First-principles data

formula	space group	case	theory	remark	result	observed
CuSnSb2	I-42d	at 4.5 GPa	r2SCAN	-	D(E) averaged from about 0.2 eV below to about 0.2 eV above E$_F$ 0.468 states/eV per atom	-
AgAlTe2	I-42d	-	PBEsol	-	volume per atom 29.8 Å3/atom	volume 29.31 Å³/atom (diffraction)
orthorhombic Ni$_4$Au$_5$Pd	Cmmm	-	PET-OMat-S (machine-learned potential)	-	K$_0$ 158 GPa	-
triclinic AlGa$_6$BN$_4$As$_4$	P1	ε$_{biax}$ = +1.5% in the (001) plane	vdW-DF2	doubtful: the cells may differ in a second way, such as a distortion that only some of them made, so their differences needn't come from the stated change	volume per atom 17.8 Å3/atom	-